First-principles data

| crystal | space group | system | theory | remark | result | experiment |
|---|---|---|---|---|---|---|
| beta-Si3N4 | P63/m | started as P63 | DFT (PBE) | doubtful: it includes the strain energy of another functional's geometry | ΔE_f -1.09 eV per atom | formation enthalpy -828 kJ/mol, or -1.226 eV/atom (powder, 298.15 K, fluorine combustion calorimetry) |
| TiPdSi2 | Pmc2_1 | (100) biaxial strain, ε = -0.5% | DFT (r2SCAN) | - | calculated E_gap 0.00 eV | - |
| PbGe2SiO8 | Pmmm | in the SnGe2SiO8 lattice | DFT (PBE) | - | average nearest-neighbor distance 1.868 Å; ⟨d_NN⟩ (Pb site, 6-fold coordination) 2.052 Å | - |
| Pt2Al9 | P2_1/c | (001) biaxial strain, ε = +2.25% | DFT (PBEsol) | - | average volume per atom 16.7 Å³/atom | - |
| InSc2BN4 | I-4m2 | - | rSCAN | - | calculated E_g^dir 1.038 eV | - |
| CaAgGe | P-62m | +1.5% biaxial strain in the (0001) plane | DFT (PBE) | - | density of states within about 0.2 eV of the Fermi energy 0.633 states/eV per atom; E_strained − E_unstrained 2.658 meV/atom; average in-plane stress (σ_xx + σ_yy)/2 (tensile > 0) 1.219 GPa | - |
| Sn2HfGeSi2N8 | Cm | uniaxial [001] strain of +0.8% | DFT (PBEsol) | - | maximum distance from Hf to its first-shell neighbors 2.243 Å; mean transverse normal strain -0.160 % | - |
| CsMgCl3 | P6_3/mmc | - | DFT (PBEsol) | - | theoretical density 3.184 g cm⁻³; average nearest-neighbor distance 2.712 Å; a-axis length 7.189 Å; cell length c 6.142 Å; ⟨d_NN⟩ (Mg site, 6-fold coordination) 2.491 Å | density 3.09 g/cm³ (hexagonal, CsNiCl3 type, single crystal, X-ray density), a = 7.269, c = 6.187 Å |
| Hf2Ni3Si4 | Cmce | (001) biaxial strain, ε = +2% | DFT (PBE) | - | average volume per atom 13.9 Å³/atom | - |
| ordered Ge0.75Si0.25 | P-6m2 | uniaxial [0001] strain of +2% | PET-OMAD-S (machine-learned potential) | - | average volume per atom 22.3 Å³/atom | - |
| LuScZr2O7 | Imma | - | DFT (PBE) | doubtful: it includes the strain energy of another functional's geometry | ΔE_f -3.32 eV per atom | - |
| Ca2InMnO5 | Ima2 | - | DFT (r2SCAN) | - | maximum local spin moment 3.750 μ_B | - |
| YLuSe2F2 | R-3m | (0001) biaxial strain, ε = +1.6% | DFT (PBE) | - | total (electronic + ionic) dielectric constant 19.3 | - |
| La2TiO5 | Pnma | - | DFT (PBEsol) | - | average volume per atom 15.2 Å³/atom | volume 15.47 Å³/atom (diffraction) |
| Li5ZrP3 | C2/c | - | PET-OMat-S (machine-learned potential) | - | lowest q = 0 optical phonon frequency ν_opt (minus sign if imaginary) 114.2 1/cm | - |
| Ni3Au2CuSn6 | P-3m1 | - | revPBE | - | density of states within about 0.4 eV of the Fermi energy 0.475 states/eV per atom | - |